| crystal | symmetry | system | theory | V/N [A^3/atom] | expt. |
|---|---|---|---|---|---|
| ZrMo2O5 | C2/m | - | r²SCAN | 13 | - |
| Ti2Cr2AlC3 MAX phase | - | - | GGA-PBEsol | 10 | - |
| LaSc(BH4)6 | P-31c | - | r²SCANh | 10 | - |
| Na7LiCd4SnGe3S16 | P1 | - | r²SCAN+rVV10 | 25 | - |
| Hf3PtC2 | P-3m1 | - | r²SCAN | 15 | - |
| CuFeRu2O6 | C2/m | - | r²SCAN+U | 11 | - |
| K3Ag3As2 | R-3m | - | r²SCAN+rVV10 | 27 | volume = 27.64 Å³/atom (diffraction) |
| BaFe6As4O20 | Pm | - | r²SCAN+U | 15 | - |
| BiCu4O3 | Cc | - | r²SCAN+rVV10 | 13 | - |
| Ta5Re2Os8Al5 | I4/m | - | r²SCAN | 15 | - |
| La2Co3NiB4 | C222 | - | r²SCAN | 13 | - |
| Li6Mn2ON2S | Pc | - | r²SCAN | 12 | - |
| ZrB3 | P-3m1 | - | r²SCAN | 10 | - |
| Cu8Bi | P-31m | non-spin-polarized | optB86b-vdW | 14 | - |
| TaMo2C2 | Pbcn | - | r²SCAN | 12 | - |
| CuIn2WO4 | P2/m | - | r²SCAN | 14 | - |